We ran HSE06 on ordered In<sub>0.5</sub>Al<sub>0.5</sub>P in Pmn2<sub>1</sub> and found that its computed smallest valence-to-conduction band gap at the same k-point is 2.270 eV. Experiment gives In0.5Al0.5P (alloy, F-43m) a smallest direct gap of 2.69 eV (film, 5 K).
When ordered Ga<sub>0.5</sub>In<sub>0.5</sub>N in R-3m is calculated with PBE (remark: doubtful: it includes the strain energy of another functional's geometry), the formation energy per atom is 0.22 eV per atom.
We ran PET-OMAD-S (machine-learned potential) on Sn<sub>3</sub>GeSi<sub>2</sub>N<sub>8</sub> in Imm2 ((010) plane strained biaxially by -2.4%) and found that its strain-induced change in total energy is 19.88 meV/atom and its mean in-plane normal stress in the tension-positive convention is -11.89 GPa.
When ordered Sn<sub>0.5</sub>Ge<sub>0.5</sub> in I-4m2 is calculated with PET-MAD-S 1.6 (machine-learned potential), the formation energy per atom is 0.29 eV per atom.
When Rb<sub>2</sub>NaCr<sub>3</sub>F<sub>12</sub> in R-3m is calculated with PBE+U, the lattice parameter a is 7.473 Å and the length of lattice vector c is 18.37 Å.
We ran PET-OMat-S (machine-learned potential) on ordered Sn<sub>0.1</sub>Si<sub>0.4</sub>Ge<sub>0.5</sub> in I-4m2 ((001) plane strained biaxially by -3.6%) and found that its cell volume per atom is 22.3 Å³/atom.
When a free-standing 2D crystal of WMoS<sub>2</sub>Se<sub>2</sub> (isotropic in-plane strain of +1.5%) is calculated with GFN1-xTB (tight binding), the computed bandgap energy is 1.44 eV.
When Si<sub>4</sub>C<sub>3</sub>Ge in Amm2 is calculated with PET-OMAD-S (machine-learned potential), the formation energy per atom is 0.15 eV per atom.
We ran PBE on Co4SnP8 in I41/a and found that its cell volume per atom is 15.4 Å³/atom.
We ran PBE+D3(BJ) on Bi<sub>2</sub>O<sub>2</sub>Te in I4/mmm and found that its D(E) averaged from about 0.2 eV below to about 0.2 eV above E<sub>F</sub> is 0.040 states/eV per atom, its Hill-averaged shear modulus G<sub>H</sub> is 39.45 GPa, its Hill Young's modulus E<sub>H</sub> is 101.1 GPa, its elastic tensor component C<sub>11</sub> is 143.3 GPa, its elastic tensor component C<sub>12</sub> is 69.66 GPa and its elastic tensor component C<sub>13</sub> is 46.14 GPa.
When cubic PbF<sub>2</sub> is calculated with PBE, the ρ is 7.540 g/cm^3, the average nearest-neighbor distance is 2.598 Å, the lattice parameter a is 6.000 Å and the average Pb-site bond length (8 nearest neighbors) is 2.598 Å. When it is measured, the density is 7658 kg/m³ (cubic, fluorite type (C1)) and a = 5.954 Å (fluorite or antifluorite type).
When a free-standing 2D crystal of WPt<sub>2</sub>Te<sub>6</sub> is calculated with r2SCAN, the electron work function is 4.11 eV.